We ran PBEsol on Al1 Ga5 N3 P3 (space group Cm, monoclinic) and found that its mean distance from N to its 4 nearest neighbours is 2.004 Å and its mean distance from P to its 4 nearest neighbours is 2.307 Å.
We ran PBEsol on Cu2S (space group P43212) and found that its calculated widest gap near the Fermi level is 0.608 eV and its calculated gap between filled and empty levels is 0.608 eV. When Cu2S (phase not stated) is measured, the band gap is 1.2 eV (0 K).
When Sn_{P} in As2 In4 P1 Sb1 (space group P3m1, trigonal) (1 out of 4) is calculated with PBE (remark: doubtful: it includes the strain energy of another functional's geometry), the substitution energy is 1.0 eV.
We ran HSE06@PBE on a sheet of Mg2ZnCl6 and found that its electron affinity is 2.8 eV.
When Va_{Hf}[0] in ordered Hf₀.₂Ti₀.₈N (space group R3̄m, rhombohedral) (40-atom cell, chemical potentials of the pure elements) is calculated with r²SCAN, the formation energy is 2.0 eV.
We ran vdW-DF-cx on a sheet of 1T-hafnium disulphide (space group P3̄m1, trigonal) (layer count 1) (remark: doubtful: it includes the strain energy of another functional's geometry) and found that its formation energy is -1.7 eV/atom.
When Zn_{As}[0] (next to 1 Na, 2 Sc and 4 Zn) in As4 Na1 Sc1 Zn4 (space group P1̄, triclinic) (supercell of 30 atoms) is calculated with PBEsol, the mean outward shift of the defect site's first shell of neighbours is -0.027 Å and the largest shift of a host atom is 0.161 Å.
When Mo1 Ti1(010) (space group Cmmm, orthorhombic) (11.6 Å slab) is calculated with WC (remark: doubtful: it includes the strain energy of another functional's geometry), the surface energy is 2.4 J/m2.
When Ba2 O1 S1(112̄0) (space group R3̄m, rhombohedral) (4.1 Å slab) is calculated with PBE+D3(BJ) (remark: doubtful), the calculated band gap is 2.9 eV.
When a neutral H interstitial in zinc-blende GaN (space group F-43m) (32-atom cell, N-rich) is calculated with r2SCAN+D4 (remark: doubtful: it includes the strain energy of another functional's geometry), the formation energy is 3.1 eV.
When Va_{N}[0] (site 6 of 8) in ordered Ge₁.₅Si₁.₅N₄ (space group Pm, monoclinic) (supercell of 28 atoms) is calculated with PBEsol+D3(BJ), the calculated widest gap near the Fermi level is 1.247 eV and the calculated gap between filled and empty levels is 0.000 eV.
We ran SevenNet-0+D3(BJ) (machine-learned potential) on a neutral H interstitial in 2H-WSe2 (space group P63/mmc) (24-atom cell, W-rich) and found that its formation energy is 1.0 eV.
When omega-phase titanium is calculated with r²SCAN, the volume is 17 Å³/atom. In the lab, Ti (P63/mmc) shows a volume of 17.66 Å³/atom (diffraction).
When rock-salt titanium mononitride(001) (space group Fm3̄m, cubic) (12.7 Å slab) is calculated with SCAN, the calculated band gap is 0.0 eV. Experimentally, bulk TiN (rock-salt (B1), Fm-3m) has a band gap of 0 eV (a metal, no gap).
When C1 N1 Nb1 Ta1(112̄0) (space group R3̄m, rhombohedral) (6.3 Å slab) is calculated with PBEsol, the mean distance to the nearest neighbour is 2.088 Å, the distance between the film's outermost nuclei is 4.748 Å and the shortest distance between two atoms is 2.048 Å.
We ran PBEsol on As_{Ge} (site 2 of 3) in C1 Ge1 Si2 (space group P3m1, trigonal) (1 out of 9) and found that its density of states within about 0.4 eV of the Fermi level is 0.213 states/eV per atom.
When wurtzite cadmium(II) sulfide (space group P6₃mc, hexagonal) is calculated with PBE, the volume is 26 Å³/atom. When CdS (P63mc) is measured, the volume is 25.12 Å³/atom (diffraction).
We ran HSE06 on ordered Ga₀.₄Al₀.₆As (space group Cm, monoclinic) and found that its calculated band gap is 1.9 eV.
We ran PBE+D3(BJ) on ordered InTe₀.₅Se₀.₅ (space group Cm, monoclinic) and found that its calculated band gap is 0.2 eV.
We ran rVV10 on As2 Ga3 P1(010) (space group Imm2, orthorhombic) (17.8 Å slab) and found that its ionization energy is 5.1 eV.
When Br6 Cs2 Pb1 Sn1 (space group P4/mmm, tetragonal) is calculated with PBEsol, the volume is 39 Å³/atom.
We ran r2SCAN+D3(BJ) on Va_{Sr}[0] in O6 Sr2 Ti1 Zr1 (space group I4/m, tetragonal) (supercell of 40 atoms) (remark: doubtful) and found that its net spin moment of the cell is 1.991 μB.
We ran PBEsol+D3(BJ) on Br1 I1 O6 Rb2 (space group R3m, rhombohedral) and found that its volume is 17 Å³/atom.
When Va_{O}[0] (5-fold site) in potassium niobium oxide (KNbO₃) (space group Amm2, orthorhombic) (30-atom cell, chemical potentials of the pure elements) is calculated with SevenNet-l3i5 (machine-learned potential), the formation energy is 5.3 eV.
We ran SCAN on zinc-blende indium(III) phosphide(110) (space group F4̄3m, cubic) (10.5 Å slab) and found that its electron affinity is 4.1 eV. Measurements on it find an electron affinity of 4.4 eV ((110) face, derived from the photoelectric threshold).
We ran PBE on the (100) surface of ZrNiSi2 (space group Pmn21) (7.7 Å film) and found that its density of states within about 0.2 eV of the Fermi level is 0.342 states/eV per atom.
When Ag1 Ca1 Zn1(001) (space group C2/m, monoclinic) (21.1 Å slab) is calculated with optB88-vdW, the work function is 2.3 eV.
We ran PBE on the (11-20) surface of In2PSb (space group P3m1) (8.9 Å film) and found that its mean distance to the nearest neighbour is 2.624 Å, its distance between the film's outermost nuclei is 7.719 Å and its shortest distance between two atoms is 2.527 Å.
When Va_{Bi}[0] in rock-salt yttrium monobismuthide (supercell size: 32 atoms, chemical potential limit: Y-rich) is calculated with r2SCAN+SOC (remark: doubtful: it includes the strain energy of another functional's geometry), the formation energy is 1.0 eV.
When the (110) surface plane of magnesia (MgO) (space group F4̄3m, cubic) (11.2 Å slab) is calculated with PBE, the calculated smallest direct gap is 3.251 eV. As measured, bulk MgO (Fm-3m) has a band gap of 7.7 eV (direct, optical).
We ran r²SCAN on ordered Ta₀.₅Nb₀.₅N(100) (space group Imm2, orthorhombic) (8.9 Å slab) (remark: doubtful: it includes the strain energy of another functional's geometry) and found that its surface energy is 3.3 J/m2.
When corundum-type indium sesquioxide(0001) (9.8 Å slab) is calculated with r²SCAN (remark: doubtful: it includes the strain energy of another functional's geometry), the surface energy is 1.3 J/m2.